First-principles data

PBEsol+D3(BJ) gives CuSb<sub>2</sub>GaS<sub>5</sub> (#156) a theoretical band gap of 0.00 eV.
r²SCAN predicts that a 2D slab of ordered W<sub>0.5</sub>Mo<sub>0.5</sub>S<sub>1.5</sub>Te<sub>0.5</sub> has a lattice constant a of 3.279 Å, a lattice constant b of 5.635 Å, a mean distance to the nearest neighbour of 2.452 Å and a height between the outermost atoms of 3.479 Å.
HSE06 gives AlScO<sub>3</sub> (#12) a theoretical smallest direct gap of 6.431 eV.
PBE gives SiO<sub>2</sub> (#15) (uniaxial strain ∥ [001]: -3%) a volume of 15.1 Å³ per atom. Experiment gives unstrained SiO2 (C2/c) a volume of 17.22 Å³/atom (diffraction).
vdW-DF-C09 gives Sn<sub>7</sub>MgO<sub>8</sub> (#160) a formation energy of -1.50 eV per atom.
PET-OMat-S (machine-learned potential) predicts that La<sub>2</sub>PbHfO<sub>6</sub> (#148) (at 1.5 GPa) has a volume of 16.3 Å³ per atom.
r²SCAN predicts that ordered Mg<sub>0.5</sub>Zn<sub>0.5</sub>O (#166) has a theoretical smallest direct gap of 3.418 eV. Measurements on Mg0.5Zn0.5O (alloy, P63mc) find a band gap of 4.5 eV (film).
PBE predicts that rock salt LaAs (-1% (110) biaxial strain) has an energy relative to the unstrained cell of 2.566 meV/atom and a mean in-plane stress, positive in tension of -1.320 GPa.
rigid-ion Morse (force field) predicts that MgCu<sub>2</sub>SiO<sub>4</sub> (#164) has a volume of 11.0 Å³ per atom.
PBEsol predicts that Cs<sub>2</sub>AgAlH<sub>6</sub> (#225) has a density of states within about 0.2 eV of the Fermi level of 0.044 states/eV per atom.
PBEsol gives CoF<sub>2</sub> (#136) (+0.8% (001) biaxial strain) a largest spin moment on one atom of 2.537 μB, an energy relative to the unstrained cell of 0.704 meV/atom and a mean in-plane stress, positive in tension of 1.151 GPa. In experiments on unstrained CoF2 (P42/mnm), the ordered moment is 2.57 μB (for Co, at a low temperature).
MACE-MPA-0 (machine-learned potential) predicts that SbTiO<sub>3</sub> (#160) has a bulk modulus of 95 GPa.
PBE gives BaSeO<sub>4</sub> (#216) a volume of 19.2 Å³ per atom. As measured, BaSeO4 (Pnma) has a volume of 15.65 Å³/atom (diffraction).
PET-OMat-S+D3(BJ) (machine-learned potential) predicts that ordered CdSe<sub>0.25</sub>Te<sub>0.75</sub> (#25) (-1.5% (100) biaxial strain) has a volume of 32.6 Å³ per atom.
vdW-DF-C09 gives Mg4CdS5 (I-4m2) a mean electron effective mass of 0.25 electron masses.
PET-MAD-S 1.6 (machine-learned potential) gives LuF<sub>3</sub> (#164) (-1.2% (0001) biaxial strain) an energy relative to the unstrained cell of 2.762 meV/atom and a mean in-plane stress, positive in tension of -2.761 GPa.
PBE+D3 predicts that ordered AlSe<sub>0.5</sub>S<sub>0.5</sub> (#187) has a theoretical smallest direct gap of 2.380 eV.
PBE gives PtAuSn<sub>8</sub> (#21) (+2.4% (010) biaxial strain) a volume of 26.4 Å³ per atom.
PW91 predicts that lambda-Ta<sub>2</sub>O<sub>5</sub> (at 10 GPa) has a mean electron effective mass of 0.58 electron masses.
LDA gives 1T-HfSe<sub>2</sub> (+3% (0001) biaxial strain) a volume of 24.3 Å³ per atom.
PBE predicts that CsLiTeO4 (I-4) has a static dielectric constant of 5.9.
r²SCAN gives ordered Ta<sub>3.5</sub>Nb<sub>0.5</sub>CN (#6) (-3.6% (010) biaxial strain) a theoretical band gap of 0.00 eV.
PW91 gives TaAs (#109) (remark: doubtful: it includes the strain energy of another functional's geometry) a formation energy of -0.54 eV per atom.
PW91 predicts that a sheet of HfSnS2Se2 (+0.8% biaxial strain in its plane) has a density of states within about 0.2 eV of the Fermi level of 0.117 states/eV per atom.
PBE gives RuAl<sub>2</sub> (#139) a volume of 14.1 Å³ per atom.
PBE predicts that TiV<sub>2</sub>NbSi<sub>8</sub> (#25) (+2% (001) biaxial strain) has a density of states within about 0.4 eV of the Fermi level of 0.577 states/eV per atom, an energy relative to the unstrained cell of 10.01 meV/atom and a mean in-plane stress, positive in tension of 5.668 GPa.
LDA gives ordered In<sub>0.5</sub>GaAl<sub>0.5</sub>O<sub>3</sub> (#8) (uniaxial strain ∥ [010]: +2%) (remark: doubtful: it includes the strain energy of another functional's geometry) an energy relative to the unstrained cell of 4.931 meV/atom.
PET-OMat-S (machine-learned potential) predicts that BeZn<sub>2</sub>SSe<sub>2</sub> (#156) has a shear modulus (Hill average) of 31.73 GPa, a Young's modulus (Hill average) of 81.70 GPa, an elastic constant C11 of 105.8 GPa, an elastic constant C12 of 43.46 GPa, an elastic constant C13 of 36.19 GPa and an elastic constant C33 of 135.4 GPa.
r²SCAN predicts that TiSi<sub>2</sub>O<sub>6</sub> (#5) has a hole mass (harmonic mean over directions) of 2.707 m_e.
PBEsol gives HfSn<sub>3</sub>O<sub>8</sub> (#115) a lowest optical phonon at the zone centre (negative if imaginary) of -51.25 cm⁻¹ and a mean electronic relative permittivity of 5.354.
r²SCAN gives TiTa5Ru6 (P2/m) (at 12 GPa) a volume of 14.9 Å³ per atom.
PET-OMat-S (machine-learned potential) predicts that Co<sub>3</sub>AgCuIn (#187) (at 2.5 GPa) has a volume of 13.8 Å³ per atom.